Simulation summary

PET-OMat-S (machine-learned potential) predicts that half-Heusler TiRhSb has a G$_{H}$ of 49.94 GPa, a Young's modulus (Voigt–Reuss–Hill average) of 134.7 GPa, a stiffness matrix element C11 of 206.4 GPa, a stiffness matrix element C12 of 119.8 GPa, a stiffness matrix element C44 of 54.91 GPa and a Poisson's ratio (Voigt–Reuss–Hill average) of 0.349.

PBEsol predicts that BaSrSi (space group No. 216) has a G$_{H}$ of 12.92 GPa, a Young's modulus (Voigt–Reuss–Hill average) of 33.14 GPa, a stiffness matrix element C11 of 52.58 GPa, a stiffness matrix element C12 of 11.82 GPa, a stiffness matrix element C44 of 9.44 GPa and a Poisson's ratio (Voigt–Reuss–Hill average) of 0.283.

PBEsol predicts that Rb$_{2}$GeCl$_{5}$Br (space group No. 107) has a G$_{H}$ of 7.20 GPa, a Young's modulus (Voigt–Reuss–Hill average) of 18.25 GPa, a stiffness matrix element C11 of 23.62 GPa, a stiffness matrix element C12 of 5.94 GPa, a stiffness matrix element C13 of 9.72 GPa and a stiffness matrix element C33 of 19.29 GPa.

PET-MAD-S 1.6 (machine-learned potential) predicts that In$_{3}$Al$_{3}$P$_{5}$Sb (space group No. 156) has a G$_{H}$ of 33.04 GPa, a Young's modulus (Voigt–Reuss–Hill average) of 85.10 GPa, a stiffness matrix element C11 of 112.9 GPa, a stiffness matrix element C12 of 45.53 GPa, a stiffness matrix element C13 of 37.22 GPa and a stiffness matrix element C33 of 136.6 GPa.

PBEsol gives Sr2BN2Cl (space group R-3m) a G$_{H}$ of 17.53 GPa, a Young's modulus (Voigt–Reuss–Hill average) of 47.19 GPa, a stiffness matrix element C11 of 86.66 GPa, a stiffness matrix element C12 of 41.29 GPa and a stiffness matrix element C13 of 32.94 GPa.

rVV10 gives Bi$_{3}$ScS$_{3}$Te$_{3}$ (space group No. 6) a G$_{H}$ of 18.40 GPa, a Young's modulus (Voigt–Reuss–Hill average) of 46.36 GPa and a Poisson's ratio (Voigt–Reuss–Hill average) of 0.260.

PET-MAD-S 1.6 (machine-learned potential) predicts that CuGa$_{2}$AsTe$_{2}$ (space group No. 119) has a G$_{H}$ of 28.58 GPa, a Young's modulus (Voigt–Reuss–Hill average) of 72.98 GPa, a stiffness matrix element C11 of 98.49 GPa, a stiffness matrix element C12 of 22.10 GPa, a stiffness matrix element C13 of 42.09 GPa and a stiffness matrix element C33 of 80.41 GPa.

SevenNet-l3i5 (machine-learned potential) gives CuHfAs$_{2}$ (space group No. 166) (remark: doubtful: it relaxed to a cell whose proportions differ from the given one's by over 8%) a G$_{H}$ of 26.46 GPa, a Young's modulus (Voigt–Reuss–Hill average) of 73.14 GPa, a stiffness matrix element C11 of 136.2 GPa, a stiffness matrix element C12 of 65.03 GPa, a stiffness matrix element C13 of 102.0 GPa and a stiffness matrix element C33 of 145.6 GPa.

PBEsol predicts that LiHfRhSi (space group No. 216) has a G$_{H}$ of 79.10 GPa, a Young's modulus (Voigt–Reuss–Hill average) of 204.0 GPa, a stiffness matrix element C11 of 228.0 GPa, a stiffness matrix element C12 of 128.1 GPa and a stiffness matrix element C44 of 107.7 GPa.

PET-OMat-S (machine-learned potential) predicts that Co$_{2}$Pd$_{3}$Pt$_{3}$ (space group No. 69) has a G$_{H}$ of 73.17 GPa, a Young's modulus (Voigt–Reuss–Hill average) of 193.6 GPa, a frequency of the highest optical mode at Γ in the computed cell of 235.5 cm-1, a Poisson's ratio (Voigt–Reuss–Hill average) of 0.323, a longitudinal wave velocity of the polycrystalline aggregate of 4.372 km s⁻¹ and a polycrystalline transverse sound velocity of 2.234 km s⁻¹.

PET-OMat-S (machine-learned potential) predicts that LaPt2Al (space group R-3m) has a G$_{H}$ of 34.14 GPa, a Young's modulus (Voigt–Reuss–Hill average) of 91.94 GPa, a stiffness matrix element C11 of 170.0 GPa, a stiffness matrix element C12 of 84.24 GPa, a stiffness matrix element C13 of 69.60 GPa and a stiffness matrix element C33 of 126.3 GPa.

r2SCAN gives CdTe a G$_{H}$ of 14.15 GPa, a Young's modulus (Voigt–Reuss–Hill average) of 38.05 GPa, a stiffness matrix element C11 of 51.89 GPa, a stiffness matrix element C12 of 35.06 GPa and a stiffness matrix element C44 of 20.05 GPa. When it is measured, the shear modulus is 14.2 GPa, the Young's modulus is 38 GPa (polycrystal, 298 K), the C11 is 53.5 GPa (300 K), the C12 is 36.9 GPa (300 K) and the C44 is 19.9 GPa (cubic, single crystal).

PET-OMAD-S (machine-learned potential) predicts that ordered InAs$_{0.4}$Sb$_{0.6}$ (space group No. 44) has a G$_{H}$ of 21.94 GPa, a Young's modulus (Voigt–Reuss–Hill average) of 56.87 GPa, a Poisson's ratio (Voigt–Reuss–Hill average) of 0.296, a calculated Vickers hardness (empirical relation) of 3.313 GPa, a longitudinal wave velocity of the polycrystalline aggregate of 3.655 km s⁻¹ and a polycrystalline transverse sound velocity of 1.968 km s⁻¹.

r2SCAN predicts that zinc-blende GaN has a G$_{H}$ of 111.8 GPa, a Young's modulus (Voigt–Reuss–Hill average) of 281.5 GPa, a stiffness matrix element C11 of 279.1 GPa, a stiffness matrix element C12 of 153.0 GPa and a stiffness matrix element C44 of 163.9 GPa. Experimentally, it has a C11 of 285 GPa (4.7 K, picosecond acoustics). Experimentally, GaN (F-43m) has a Young's modulus of 293 GPa (film, Berkovich nanoindentation), a C12 of 149 GPa (film, 515 nm, 295 K, surface Brillouin scattering) and a C44 of 157.7 GPa (film, 515 nm, 295 K, surface Brillouin scattering). Experimentally, GaN (P63mc) has a shear modulus of 118 GPa.

r2SCAN predicts that rutile SnO$_{2}$ has a G$_{H}$ of 98.08 GPa, a Young's modulus (Voigt–Reuss–Hill average) of 254.2 GPa, a stiffness matrix element C11 of 255.2 GPa, a stiffness matrix element C12 of 175.9 GPa, a stiffness matrix element C13 of 151.0 GPa and a stiffness matrix element C33 of 437.0 GPa. Experiment gives SnO2 (P42/mnm) a shear modulus of 101.67 GPa (rutile, 298 K, Hill average from single-crystal constants, ultrasonic pulse), a Young's modulus of 263 GPa (298 K), a C11 of 261.7 GPa (cassiterite (rutile structure), 298 K), a C12 of 177.2 GPa (cassiterite (rutile structure), 298 K), a C13 of 155.5 GPa (cassiterite (rutile structure), 298 K) and a C33 of 449.6 GPa (single crystal).

HSE06 predicts that ordered CdI$_{0.5}$Cl$_{2.5}$ (space group No. 5) has a G$_{H}$ of 1.22 GPa, a Young's modulus (Voigt–Reuss–Hill average) of 3.02 GPa, a frequency of the highest optical mode at Γ in the computed cell of 280.2 cm-1, an excess enthalpy over a mechanical mixture of C2 CdI$_{3}$ and C2 CdCl$_{3}$ of -114.3 meV per atom, a Poisson's ratio (Voigt–Reuss–Hill average) of 0.236 and a longitudinal wave velocity of the polycrystalline aggregate of 1.139 km s⁻¹.